DFT results

crystal; symmetry; case; measured; functional; result
rhombohedral FeLa₂SrO₆; No. 148; -; -; PBEsol; "unit-cell edge length a 5.955 Å; c-axis lattice parameter 13.31 Å; D_calc 6.302 g/cm³; mean NN distance 2.045 Å"
rhombohedral ordered LiTa₀.₅Nb₀.₅O₃; No. 148; [11̄00] axis strained uniaxially by +0.8%; -; PBE; "unit-cell edge length a 5.240 Å; c-axis lattice parameter 13.82 Å; D_calc 5.843 g/cm³; mean NN distance 1.999 Å; minimum distance from Ta to its nearest neighbors 1.998 Å; longest Ta bond length in the first coordination shell 2.002 Å"
cubic ordered InAs₀.₇₅P₀.₂₅; No. 215; -; -; LDA; "unit-cell edge length a 5.977 Å; D_calc 5.560 g/cm³; mean NN distance 2.567 Å"
trigonal ordered TiSe₁.₅Te₀.₅; No. 156; -; -; PBE+D3(BJ); "unit-cell edge length a 3.492 Å; c-axis lattice parameter 12.66 Å; D_calc 5.715 g/cm³; mean NN distance 2.592 Å; minimum distance from Ti to its nearest neighbors 2.520 Å; longest Ti bond length in the first coordination shell 2.796 Å"
triclinic GaScGeSiO₇; No. 1; -1% (001) biaxial strain; -; r2SCAN; "unit-cell edge length a 4.759 Å; lattice constant b 5.128 Å; c-axis lattice parameter 5.332 Å; D_calc 4.440 g/cm³; mean NN distance 1.735 Å; minimum distance from Ga to its nearest neighbors 1.896 Å"
trigonal ordered In₀.₂₅Ga₀.₇₅Se; No. 156; -; -; PBE+D3(BJ); "unit-cell edge length a 3.837 Å; c-axis lattice parameter 16.06 Å; D_calc 5.189 g/cm³; mean NN distance 2.517 Å; minimum distance from Se to its nearest neighbors 2.498 Å; longest Se bond length in the first coordination shell 2.616 Å"
orthorhombic TiSi₂O₆; No. 21; +1% (001) biaxial strain; -; PBE; "unit-cell edge length a 5.252 Å; lattice constant b 9.609 Å; c-axis lattice parameter 5.800 Å; D_calc 2.269 g/cm³; mean NN distance 1.661 Å; minimum distance from Si to its nearest neighbors 1.637 Å"
monoclinic Pb₆S₃SeTe₂; No. 12; [100] axis strained uniaxially by +1.6%; -; PBE; "unit-cell edge length a 14.84 Å; lattice constant b 4.374 Å; c-axis lattice parameter 12.47 Å; D_calc 7.624 g/cm³; mean NN distance 3.060 Å; minimum distance from Te to its nearest neighbors 3.226 Å"
tetragonal HgCs₂O₂; No. 139; -2% (001) biaxial strain; unstrained HgCs2O2 (I4/mmm): a = 4.35, c = 14.51 Å (diffraction); PBE; "unit-cell edge length a 4.452 Å; c-axis lattice parameter 14.83 Å; D_calc 5.631 g/cm³; mean NN distance 2.391 Å; minimum distance from O to its nearest neighbors 2.002 Å; longest O bond length in the first coordination shell 2.002 Å"
TiW3; C2/m; -2% uniaxial strain along [010]; -; r2SCAN; "unit-cell edge length a 9.598 Å; lattice constant b 4.379 Å; c-axis lattice parameter 6.386 Å; D_calc 15.73 g/cm³; mean NN distance 2.702 Å; minimum distance from W to its nearest neighbors 2.691 Å"
hexagonal B₂NP; No. 187; pressurized to 3 GPa; -; PBE+D3(BJ); "unit-cell edge length a 2.902 Å; c-axis lattice parameter 6.575 Å; D_calc 2.306 g/cm³; mean NN distance 1.676 Å; minimum distance from P to its nearest neighbors 1.676 Å; longest P bond length in the first coordination shell 1.676 Å"
monoclinic MoBiCrSb₃; No. 6; [100] axis strained uniaxially by -2.4%; -; PBEsol; "unit-cell edge length a 6.030 Å; lattice constant b 3.242 Å; c-axis lattice parameter 7.042 Å; D_calc 8.713 g/cm³; mean NN distance 2.699 Å; minimum distance from Mo to its nearest neighbors 2.696 Å"
monoclinic MoW₂NbS₅Te₃; No. 6; -1% (001) biaxial strain; -; r²SCAN+D3(BJ); "unit-cell edge length a 5.704 Å; lattice constant b 3.245 Å; c-axis lattice parameter 13.40 Å; D_calc 7.361 g/cm³; mean NN distance 2.491 Å; minimum distance from Nb to its nearest neighbors 2.400 Å"
trigonal iron palladium; No. 156; -; -; PBEsol; "unit-cell edge length a 2.668 Å; c-axis lattice parameter 8.602 Å; D_calc 10.16 g/cm³; mean NN distance 2.586 Å; closest interatomic contact involving palladium 2.586 Å"
orthorhombic Ni₃CoHf₂Si₄; No. 21; +0.75% (001) biaxial strain; -; PBE; "unit-cell edge length a 5.333 Å; lattice constant b 9.768 Å; c-axis lattice parameter 5.262 Å; D_calc 8.533 g/cm³; mean NN distance 2.385 Å; minimum distance from Ni to its nearest neighbors 2.268 Å"
monoclinic ordered Cd₀.₇₅Hg₀.₂₅Te; No. 6; [010] axis strained uniaxially by +1.5%; -; PBE; "unit-cell edge length a 7.634 Å; lattice constant b 4.744 Å; c-axis lattice parameter 8.017 Å; D_calc 5.995 g/cm³; mean NN distance 2.858 Å; minimum distance from Cd to its nearest neighbors 2.853 Å"